First-principles data

When B2DyNi2 [C2/c] is calculated with DFT-r2SCAN, the volume is 11.9 Å³ per atom.
We ran DFT-r2SCAN on Nb6GaSn [Amm2] and found that its volume is 18.0 Å³ per atom.
We ran DFT-r2SCAN on Ag2Ba4Rh [C2/m] and found that its volume is 38.8 Å³ per atom.
When Ca2IrLaO6 [P2_1/c] is calculated with DFT-r2SCAN, the volume is 13.7 Å³ per atom.
When Ba2Cu2Te5Th [C2/m] is calculated with r²SCAN+rVV10, the volume is 31.6 Å³ per atom.
We ran DFT-r2SCAN on scandium monoselenide [P6_3/mmc] and found that its volume is 20.6 Å³ per atom. As measured, ScSe (Fm-3m) has a volume of 20.09 Å³/atom (diffraction).
We ran DFT-r2SCAN on silicon(IV) oxide [C2/m] and found that its volume is 19.8 Å³ per atom. Measurements on it find a volume of 19.52 Å³/atom (340 K, diffraction).
When AlCdO4Rh [P4_122] is calculated with DFT-r2SCAN, the volume is 11.2 Å³ per atom.
When Sc6SnS4 [Cmcm] is calculated with DFT-r2SCAN, the volume is 19.4 Å³ per atom.
When CaSrZn [P4/nmm] is calculated with DFT-r2SCAN, the volume is 33.7 Å³ per atom.
When Ta5W [C2/m] is calculated with DFT-r2SCAN, the volume is 17.6 Å³ per atom.
When Cl6InRbSn [P312] is calculated with r²SCAN+rVV10, the volume is 32.4 Å³ per atom.
We ran r²SCAN+rVV10 on BiS3Tl3 [P2_1/m] and found that its volume is 28.7 Å³ per atom.
When Se2SiY3 [Immm] is calculated with DFT-r2SCAN, the volume is 24.5 Å³ per atom.
When Rh2PtSn4 [C2/m] is calculated with DFT-r2SCAN, the volume is 20.4 Å³ per atom.
We ran DFT-r2SCAN on Ca2Pd3InGe4 [P-4m2] and found that its volume is 19.7 Å³ per atom.
We ran DFT-r2SCAN on Ga5NiRh4 [P4/mmm] and found that its volume is 13.2 Å³ per atom.
We ran DFT-r2SCAN on In4Sn4Sr3 [Immm] and found that its volume is 30.9 Å³ per atom.
When ReClF3 [P-1] is calculated with r²SCAN+rVV10, the volume is 17.0 Å³ per atom.
We ran DFT-r2SCAN on Rh5SiSn [P4/mmm] and found that its volume is 14.9 Å³ per atom.
When Gd5Sn4 [Pnma] is calculated with DFT-r2SCAN, the volume is 28.8 Å³ per atom.
We ran r²SCAN+rVV10 on Cs2SeTe2Ti [P-1] and found that its volume is 43.2 Å³ per atom.
When MoNb2Pd [P4/mmm] is calculated with DFT-r2SCAN, the volume is 16.7 Å³ per atom.
We ran DFT-r2SCAN on MgO6Pr2Pt [P2_1/c] and found that its volume is 12.3 Å³ per atom.
We ran DFT-r2SCAN on AlSn3Ti2 [Amm2] and found that its volume is 19.7 Å³ per atom.
When Al3Ca4Cu2 [C2/m] is calculated with DFT-r2SCAN, the volume is 24.1 Å³ per atom.
When PbSiH2F8 [C2/m] is calculated with r²SCAN+rVV10, the volume is 11.5 Å³ per atom.
When F11In2Zr [Ibam] is calculated with DFT-r2SCAN, the volume is 14.1 Å³ per atom.
We ran DFT-r2SCAN on BaGa2Pt3 [P6/mmm] and found that its volume is 19.1 Å³ per atom.
We ran DFT-r2SCAN on B10Ba2O17 [P-1] and found that its volume is 10.8 Å³ per atom. When B10Ba2O17 (P-1) is measured, the volume is 10.64 Å³/atom (296 K, diffraction).
We ran DFT-r2SCAN on As2Pd2Pr [I4/mmm] and found that its volume is 19.3 Å³ per atom.
When Sr3Mg7Sn4 [C2/m] is calculated with DFT-r2SCAN, the volume is 27.4 Å³ per atom.